Task: estimate the HSE06@PBE result for the (110) facet of ZrSiO4 [F-43m, #216] (8.8 Å film).
Answer: ionization potential (IP) 7.17 eV

Q: What does HSE06@PBE give for a two-dimensional crystal of BeCl2 [P-3m1, #164] (2 layers)?
A: The ionization potential (IP) is 8.48 eV.

Experiment gives SnO (P4/nmm) an ionisation energy of 4.65 eV (film, p-type, measured in air, photoelectron spectroscopy in air).
Q: What does PBE+D3(BJ) give for a two-dimensional crystal of alpha-SnO (3 layers)?
A: The ionization potential (IP) is 4.29 eV.

Measurements on SiO2 (amorphous) find an ionisation energy of 9.4 eV.
Q: What does HSE06@PBE give for the (100) facet of stishovite (SiO2) [P42/mnm, #136] (8.5 Å film)?
A: The ionization potential (IP) is 10.04 eV.

Task: estimate the DFT-LDA result for a two-dimensional crystal of HfSSe [P3m1, #156] (4 layers) (remark: doubtful).
Answer: ionization potential (IP) 5.87 eV

Q: What does DFT (PBEsol) give for the (010) facet of monoclinic NaOH (6.8 Å film)?
A: The ionization potential (IP) is 4.14 eV.

Q: What does DFT (PBEsol) give for the (11-20) surface of Al2NP [P3m1] (6.9 Å film)?
A: The ionization potential (IP) is 5.30 eV.

Q: What does revPBE give for the (010) surface of Ge2STe [Cm] (6.1 Å film)?
A: The ionization potential (IP) is 4.87 eV.

Q: What does DFT (PBE) give for the (11-20) facet of Ga3PAsSb [P3m1, #156] (6.1 Å film)?
A: The ionization potential (IP) is 4.89 eV.

Task: estimate the PW91 result for the (11-20) facet of CaGa2As2 [R-3m, #166] (8.1 Å film).
Answer: ionization potential (IP) 3.78 eV

Task: estimate the r2SCAN meta-GGA result for the (11-20) surface of Al2PAs [R3m] (7.9 Å film).
Answer: ionization potential (IP) 5.84 eV

Task: estimate the DFT (PBEsol) result for the (110) facet of chalcopyrite CuAlS2 (7.5 Å film).
Answer: ionization potential (IP) 5.57 eV

Task: estimate the r²SCAN+rVV10 result for a sheet of 3R-MoSe2 [R3m] (3 layers) (remark: doubtful).
Answer: ionization potential (IP) 5.22 eV

Task: estimate the PBEsol+D3(BJ) result for a (110)-oriented slab of LiZnP (about 8 Å thick).
Answer: ionization potential (IP) 4.05 eV

Task: estimate the r²SCAN+D3(BJ) result for the (110) facet of chalcopyrite AgGaTe2 (4.5 Å film).
Answer: ionization potential (IP) 5.78 eV

Q: What does HSE06@PBE give for the (11-20) facet of CdZnSSe [P3m1, #156] (4.1 Å film)?
A: The ionization potential (IP) is 6.85 eV.

Task: estimate the DFT (PBEsol) result for the (110) surface of C [Fd-3m] (10.1 Å film, hydrogen-capped).
Answer: ionization potential (IP) 3.07 eV

In the lab, Sn3N4 (Fd-3m) shows an ionisation energy of 5.9 eV (film).
Q: What does DFT (PBEsol) give for the (0001) facet of β-Sn3N4 [P63/m, #176] (6.9 Å film)?
A: The ionization potential (IP) is 5.27 eV.

Task: estimate the DFT (PBE) result for the (11-20) surface of PbSnSTe [R3m] (8.8 Å film).
Answer: ionization potential (IP) 4.56 eV

Q: What does DFT-LDA give for a (10-10)-oriented slab of GaAl5N6 (about 9 Å thick ({11-20} on the underlying hexagonal axes), with Sc for the outermost Al)?
A: The ionization potential (IP) is 4.14 eV.

Task: estimate the DFT (PBE) result for the (010) facet of Sn2Ge3SeTe4 [Cm, #8] (6.3 Å film) (remark: doubtful: the k-mesh, or the interpolation on it, may be too coarse).
Answer: ionization potential (IP) 4.53 eV

Q: What does DFT (PBEsol) give for the (11-20) surface of Ca2NI [R-3m] (7.5 Å film)?
A: The ionization potential (IP) is 3.50 eV.

Experiment gives AlN (P63mc) an ionisation energy of 9.5 eV (air-exposed epitaxial film, unchanged after sputter and anneal, synchrotron ARUPS).
Task: estimate the HSE06 hybrid DFT result for the (110) facet of AlN [F-43m, #216] (9.3 Å film).
Answer: ionization potential (IP) 6.38 eV

Q: What does HSE06 hybrid DFT give for the (110) facet of SrCaPCl [P4/mmm, #123] (12.1 Å film)?
A: The ionization potential (IP) is 3.77 eV.

Q: What does HSE06@PBE give for the (100) facet of CsCNO [Pnma, #62] (11.7 Å film)?
A: The ionization potential (IP) is 6.79 eV.

Task: estimate the PBE+D3(BJ) result for the (11-20) facet of ordered Ga0.5Al0.5N [P3m1, #156] (9.4 Å film).
Answer: ionization potential (IP) 5.82 eV

In experiments on TiO2 (phase not stated), the ionisation energy is 7.3 eV.
Task: estimate the DFT (PBEsol) result for the (10-11) facet of TiO2 [P3121, #152] (3.9 Å film).
Answer: ionization potential (IP) 7.47 eV

Q: What does PBE+D3 give for a two-dimensional crystal of Bi2InSbTe6 [Cm, #8] (2 layers) (remark: doubtful)?
A: The ionization potential (IP) is 4.82 eV.

When CdF2 (Fm-3m) is measured, the ionisation energy is 11.7 eV (photoemission threshold, Ar-sputtered and annealed surface, UPS).
Q: What does optB86b-vdW give for the (110) facet of fluorite CdF2 (11.2 Å film)?
A: The ionization potential (IP) is 7.43 eV.

Task: estimate the DFT-LDA result for a two-dimensional crystal of CdCl2-type NiCl2 [R-3m, #166] (1 layer).
Answer: ionization potential (IP) 6.37 eV

Q: What does PBE+D3(BJ) give for a two-dimensional crystal of SiP2 [Pbam, #55] (3 layers)?
A: The ionization potential (IP) is 5.12 eV.

Task: estimate the DFT-LDA result for the (111) facet of Si (9.4 Å film, hydrogen-capped).
Answer: ionization potential (IP) 4.93 eV